Simulation summary

According to r2SCAN, ZnPtC$_4$N$_4$ (#132) has a lattice parameter a of 5.353 Å and a lattice parameter c of 13.46 Å. Experimentally, it has a = 5.359, c = 13.455 Å (single crystal, 291 K, single-crystal X-ray diffraction).

At the r2SCAN level, TiHfN$_2$ (#164) shows a lattice parameter a of 3.105 Å and a lattice parameter c of 15.15 Å.

According to r2SCAN, an Al dopant on a Ta site in TiAl3-type Pd$_3$Ta (1-in-9 replacement) has a lattice parameter a of 3.900 Å, a lattice parameter c of 7.954 Å, an avg. dopant–NN distance (12 neighbors) of 2.781 Å and a volumetric strain based on volume per atom of -0.403 %.

At the r2SCAN level, Sc$_2$Sr$_2$BaO$_6$ (#139) shows a lattice parameter a of 4.098 Å and a lattice parameter c of 20.68 Å.

At the r2SCAN level, Pb$_3$Ca$_5$ (#193) shows a lattice parameter a of 9.415 Å, a lattice parameter c of 6.913 Å, a mass density of 5.144 g cm⁻³, a mean nearest-neighbour (NN) spacing of 3.267 Å and a shortest interatomic distance d$_{min}$ of 3.223 Å.

At the r2SCAN level, Au substituting for Mn in Sc2MnS4 (C2/m) (1 in 4) shows a lattice parameter a of 13.72 Å, a b lattice parameter of 3.705 Å, a lattice parameter c of 6.403 Å, an avg. dopant–NN distance (6 neighbors) of 2.658 Å and a volumetric strain based on volume per atom of 0.848 %.

According to r2SCAN, an Au dopant on a Fe site (next to 4 Fe and 4 Ga) in D03 GaFe$_3$ (#225) (1-in-24 replacement) has a lattice parameter a of 5.827 Å, an avg. dopant–NN distance (8 neighbors) of 2.606 Å and a volumetric strain based on volume per atom of 1.701 %.

According to r2SCAN, a Cd dopant on a Zn site in GaZn$_2$LiS$_4$ (#121) (1-in-8 replacement) has a lattice parameter a of 5.496 Å, a lattice parameter c of 10.61 Å, an avg. dopant–NN distance (4 neighbors) of 2.507 Å and a volumetric strain based on volume per atom of 1.820 %.

At the r2SCAN level, Ag9Cu (C2/m) shows a lattice parameter a of 19.93 Å, a b lattice parameter of 2.911 Å, a lattice parameter c of 5.837 Å, a mass density of 10.26 g cm⁻³, a mean nearest-neighbour (NN) spacing of 2.812 Å and an angle between the a and c axes of the conventional cell of 98.45 degrees.

At the r2SCAN level, Ir3PtGe4 (Pm) shows a lattice parameter a of 5.574 Å, a b lattice parameter of 3.594 Å and a lattice parameter c of 6.297 Å.

At the r2SCAN level, In substituting for Al (site 1 of 2) in Ga3AlN3As (Cm) (1 in 4) shows a lattice parameter a of 22.87 Å, a b lattice parameter of 3.396 Å, a lattice parameter c of 5.846 Å, an avg. dopant–NN distance (4 neighbors) of 2.178 Å and a volumetric strain based on volume per atom of 2.257 %.

At the r2SCAN level, As substituting for Si in Ti2RhSi2 (P4/mbm) (1 in 12) shows a lattice parameter a of 6.120 Å, a lattice parameter c of 3.894 Å, an avg. dopant–NN distance (9 neighbors) of 2.593 Å and a volumetric strain based on volume per atom of 0.453 %.